formula	symmetry	system	method	result	experimental value
tetragonal GaO6SbSr2	I4/m, No. 87	-	r²SCAN	cell volume per atom 12.2 Å3/atom	-
rhombohedral Hf2In2N	R-3m, No. 166	at 12 GPa	r²SCAN	cell volume per atom 17.2 Å3/atom	-
hexagonal BHf3P2Ru3	P-62m, No. 189	-	PBEsol	C33 343.9 GPa; C44 149.7 GPa; polycrystalline Poisson's ratio ν (Hill average) 0.277; polycrystalline longitudinal sound velocity 5.838 km s⁻¹; aggregate shear-wave velocity VS 3.243 km s⁻¹; Debye temperature (elastic) 445.8 K	-
monoclinic AlLaSe2	Pm, No. 6	-	r²SCAN	cell volume per atom 25.0 Å3/atom	-
orthorhombic MoV5	Cmmm, No. 65	-	PBEsol	ρ(300 K) 21.7 micro-ohm cm	-
trigonal AsCuS	P-3m1, No. 164	-	r²SCAN	lowest q = 0 optical phonon frequency ν_opt (minus sign if imaginary) 56.72 1/cm	-
tetragonal AgCsMgTe2	I-4m2, No. 119	+3% strain along the [100] axis, no transverse cell relaxation	r²SCAN	lowest q = 0 optical phonon frequency ν_opt (minus sign if imaginary) 39.72 1/cm; direction-averaged optical dielectric constant 5.302; n∞ (orientational average) 2.303	-
SrTa2S4O2	C2	-	r²SCAN	mass density 5.456 g/cm³; mean nearest-neighbour (NN) spacing 2.246 Å; lattice constant a 5.744 Å; lattice constant b 10.55 Å; unit cell dimension c 6.129 Å; angle between the a and c axes of the conventional cell 91.88 deg	-
orthorhombic Ba2CuO3	Immm, No. 71	-	PBEsol+DMFT	computed band gap 0.00 eV	-
hexagonal AuGeY	P63mc, No. 186	-	MACE-MPA-0 (machine-learned potential)	cell volume per atom 21.3 Å3/atom	volume 20.52 Å³/atom (diffraction)
tetragonal GeNbTi	I4/mmm, No. 139	using the TiVGe cell parameters	r²SCAN	density of electronic states g(E) within roughly 0.2 eV on either side of the Fermi level 0.440 states/eV per atom	-
tetragonal Br2Cl4STl2	I4/mmm, No. 139	-	r²SCAN	effective mass of electrons 0.49 m_0	-